Computed values

Q: What does PBEsol give for a (110) film of HfPd2Sn (about 9 Å thick)?
A: The vacuum work function is 4.3 eV.

Task: estimate the PBEsol result for the trinickel phosphide (001) surface (#63) (13.1 Å film).
Answer: vacuum work function 4.2 eV

Q: What does vdW-DF-cx give for the Sn$_{4}$AuPd$_{2}$ (10-11) surface (#166) (3.7 Å film)?
A: The vacuum work function is 4.4 eV.

Q: What does HSE06 give for the In$_{2}$CuAu$_{8}$ (001) surface (#71) (17.7 Å film)?
A: The vacuum work function is 4.5 eV.

Task: estimate the mBEEF result for the AlY$_{2}$ (001) surface (#62) (18.7 Å film).
Answer: vacuum work function 3.4 eV

Q: What does LDA give for the Ni$_{7}$HfAs$_{2}$ (100) surface (#139) (3.7 Å film)?
A: The vacuum work function is 4.3 eV.

Task: estimate the HISS result for the scandium monotelluride (11-20) surface (#194) (10.2 Å film).
Answer: vacuum work function 3.2 eV

Q: What does r2SCAN+rVV10 give for an atomically thin sheet of TaZr$_{3}$Se$_{8}$ (#166) (2 layers)?
A: The vacuum work function is 5.1 eV.

Task: estimate the GAM result for the CuNiPtTa (100) surface (#119) (7.5 Å film).
Answer: vacuum work function 4.6 eV

Q: What does PBEsol give for the Sn$_{4}$Rh (010) surface (#68) (11.5 Å film)?
A: The vacuum work function is 4.2 eV.

Task: estimate the LDA result for the In$_{2}$Zn$_{4}$Zr$_{3}$ (110) surface (#12) (7.9 Å film).
Answer: vacuum work function 4.4 eV

Task: estimate the LDA result for the (110) surface of AgCd (Pm-3m) (9.4 Å film) (remark: doubtful: the cells may differ in a second way, such as a distortion that only some of them made, so their differences needn't come from the stated change).
Answer: vacuum work function 4.7 eV

Q: What does BLYP give for the Ag$_{5}$Pt$_{3}$ (110) surface (#123) (7.9 Å film)?
A: The vacuum work function is 4.2 eV.

Task: estimate the HSE06 result for the Y$_{4}$SeS$_{2}$ (10-11) surface (#166) (16.6 Å film).
Answer: vacuum work function 3.4 eV

Q: What does AM05 give for the (11-20) surface of BaPt2In (R-3m) (4.6 Å film)?
A: The vacuum work function is 3.4 eV.

Q: What does r2SCAN give for F substituting for O (next to 4 Sn) in a sheet of Sn3CuO4 (1 in 16) (remark: doubtful)?
A: The vacuum work function is 4.4 eV.

Q: What does PBEsol give for the (100) surface of Mg3Y2Co2 (Cmmm) (7.4 Å film)?
A: The vacuum work function is 3.4 eV.

Q: What does MS-PBEl give for the Zr$_{3}$O$_{2}$ (10-11) surface (#167) (13.8 Å film)?
A: The vacuum work function is 2.7 eV.

Measurements on Ni2Si (Pnma) find a work function of 4.9 eV.
Task: estimate the rev-vdW-DF2 result for the dinickel silicide (010) surface (#59) (5.6 Å film).
Answer: vacuum work function 5.2 eV

Q: What does r2SCAN give for the AlNi$_{2}$Ti$_{2}$ (100) surface (#127) (6.7 Å film)?
A: The vacuum work function is 3.9 eV.

Q: What does rVV10 give for a sheet of In2Sb2Se3Te3 (C2/m) (1 layer) (remark: doubtful)?
A: The vacuum work function is 5.6 eV.

Q: What does PBEsol give for the (0001) surface of Ag3Sn (P63/mmc) (7.1 Å film) (remark: doubtful: the k-mesh, or the interpolation on it, may be too coarse)?
A: The vacuum work function is 4.5 eV.

Q: What does LDA give for an atomically thin sheet of CdI2-type hafnium ditelluride (1 layer) (remark: doubtful)?
A: The vacuum work function is 5.0 eV.

Task: estimate the HSE06 result for the Ni$_{2}$La$_{2}$Ca (100) surface (#65) (8.3 Å film).
Answer: vacuum work function 2.3 eV

Experimentally, IrSi (Pnma) has a work function of 5.08 eV (photoemission in UHV).
Q: What does r2SCAN give for the iridium monosilicide (100) surface (#14) (16.8 Å film)?
A: The vacuum work function is 5.1 eV.

Q: What does HISS give for the (010) surface of Au8CuGe2 (C2/m) (5.3 Å film)?
A: The vacuum work function is 4.9 eV.

Task: estimate the r2SCAN+SOC result for the Al$_{2}$CuAg$_{2}$ (010) surface (#44) (5.6 Å film).
Answer: vacuum work function 4.2 eV

Task: estimate the v2-sregTM result for the CrB-type yttrium monosilicide (001) surface (11.4 Å film).
Answer: vacuum work function 3.2 eV

Task: estimate the r2SCAN result for P substituting for Si (site 2 of 3) in a sheet of Ge2Si3C5 (1 in 12) (remark: doubtful).
Answer: vacuum work function 4.5 eV

Task: estimate the SG4 result for an atomically thin sheet of Hf$_{3}$S$_{4}$Te$_{2}$ (#12) (2 layers).
Answer: vacuum work function 4.9 eV

Task: estimate the HSE06 result for the AgV$_{4}$S$_{8}$ (001) surface (#119) (9.6 Å film) (remark: doubtful).
Answer: vacuum work function 6.3 eV

Task: estimate the r2SCAN+SOC result for the GaAgMgCa (110) surface (#216) (12.2 Å film).
Answer: vacuum work function 3.4 eV